Computed values

| formula | symmetry | case | experiment | method | remark | result |
|---|---|---|---|---|---|---|
| Fe5 Sc3 V1 | No. 166 | double counting: fixed, bands: pbesol, kelvin: 600 | - | PBEsol+DMFT at 600 K with a fixed double counting, paramagnetic | - | PM-state E_gap (DMFT) 0.0 eV; DFT+DMFT mass enhancement factor 2.14; linear specific-heat coefficient γ (DMFT, per f.u.) 109.0 mJ/(mol K²); largest long-lived local moment along one axis in paramagnetic DMFT 1.08 μB; maximum root-mean-square z component of the instantaneous local moment in DMFT 2.10 μB |
| Ge2 Se5 | No. 15 | - | - | r²SCAN+rVV10 | - | volume 28.5 Å^3/atom |
| Ba2 Sb2 Te5 | No. 4 | - | - | DFT (r2SCAN) | - | volume 38.2 Å^3/atom |
| Br1 I2 O1 Ta1 | No. 8 | - | - | r²SCAN+rVV10 | - | K_0 25 GPa |
| In2 O4 Sn1 | No. 14 | - | - | r²SCAN+rVV10 | - | volume 16.1 Å^3/atom |
| F8 Mn3 Pd1 | No. 65 | (100)-oriented surface | - | r²SCAN+U | - | surface energy σ 0.56 J/m^2 |
| MgSnN2 | R-3m | - | MgSnN2 (alloy, Fm-3m): band gap 2.3 eV | hybrid DFT (HSE06) | - | calculated E_gap 3.09 eV |
| Mn4 Nb3 Sb4 Zr1 | No. 215 | (221)-oriented surface | - | DFT-PBEsol | - | surface energy σ 1.84 J/m^2 |
| Mn1 N5 Zr3 | No. 10 | - | - | DFT (r2SCAN) | - | volume 13.4 Å^3/atom |
| N4 Si2 Zr1 | No. 82 | - | - | DFT (r2SCAN) | - | elastic shear modulus 68 GPa; E-modulus 175 GPa |
| Sr2HfZn | Pmma | - | - | DFT (r2SCAN) | the magnetic order is undecided | magnetization M 0.02 Bohr magnetons per atom |
| N1 Y3 | No. 156 | - | - | DFT (r2SCAN) | - | volume 23.7 Å^3/atom |
| Fe1 Ga1 | No. 123 | (110)-oriented surface | - | DFT (r2SCAN) | - | electron work function 4.55 eV |
| Li1 Mn1 O4 Si1 | No. 7 | - | - | hybrid DFT (HSE06) | - | volume 12.4 Å^3/atom |
| CoGa2O5 | P-1 | - | - | r²SCAN+U | - | magnetization M 0.00 Bohr magnetons per atom |
| Al3 Cu1 Te5 | No. 1 | - | - | DFT (r2SCAN) | - | volumetric mass density 4.80 g cm⁻³; formation energy ΔE_cp relative to the most competing phases 8 meV/atom; cohesion energy 3.38 eV/atom |
| B1 Be1 H2 O5 Y1 | No. 14 | - | - | r²SCAN+rVV10 | - | volumetric mass density 3.85 g cm⁻³; formation energy ΔE_cp relative to the most competing phases 35 meV/atom; cohesion energy 5.95 eV/atom |
| CaRuO5 | P63/mmc | - | - | DFT (r2SCAN) | - | volumetric mass density 3.55 g cm⁻³; formation energy ΔE_cp relative to the most competing phases 237 meV/atom; cohesion energy 4.55 eV/atom |
| Cu2 O4 Th1 | No. 88 | - | - | DFT (r2SCAN) | - | volume 11.9 Å^3/atom |
| Sr5V3O12F | P63/m | - | - | hybrid DFT (HSE06) | - | volume 15.4 Å^3/atom |
| MgSb2S4 | Pbam | (010) surface | - | r²SCAN+rVV10 | - | surface energy σ 0.20 J/m^2 |
| Co2 Sb4 Zn3 | No. 4 | - | - | r²SCAN+rVV10 | - | formation energy from the elements -0.04 eV/atom |
| Hf1 Zn3 | No. 166 | - | - | DFT (r2SCAN) | - | K_0 113 GPa |
| O7 S1 Sr1 Ta1 | No. 41 | - | - | DFT (r2SCAN) | - | magnetization M 0.00 Bohr magnetons per atom |
| Y2PtSe5 | Pbam | - | - | r²SCAN+rVV10 | - | volumetric mass density 7.21 g cm⁻³; formation energy ΔE_cp relative to the most competing phases 48 meV/atom; cohesion energy 5.03 eV/atom; N(E_F) 0.02 per eV per atom |
| Fe1 Ru1 | No. 221 | (211)-oriented surface | - | DFT (r2SCAN) | - | surface energy σ 2.83 J/m^2 |
| Fe7 Sn1 | No. 229 | - | - | DFT (r2SCAN) | - | formation energy from the elements 0.07 eV/atom |
| Ga1 Ge1 Li1 N4 Si1 | No. 82 | - | - | r²SCANh | - | volume 10.3 Å^3/atom |
| F7 Mn2 | No. 65 | - | - | r²SCAN+U fit to orders, Monte Carlo | - | T_N (fit to magnetic configurations) 147 K |
| Fe1 La1 O6 Sr1 Ta1 | No. 7 | - | - | r²SCAN+U | - | largest local moment 3.45 μB; net magnetization 0.00 T; magnetic energy difference ΔE = E_other − E_FM (lowest-energy other order) -5 meV per magnetic atom |
| Ba1 Mg1 O2 | No. 152 | - | - | diffusion Monte Carlo on cohesion (with LDA's fixed nodes) | - | E_coh (DMC) 5.01 eV/atom |
| defect chalcopyrite CdGa2Te4 | I-4 | - | - | DD-RSH-CAM with spin-orbit coupling | - | calculated E_gap 1.92 eV |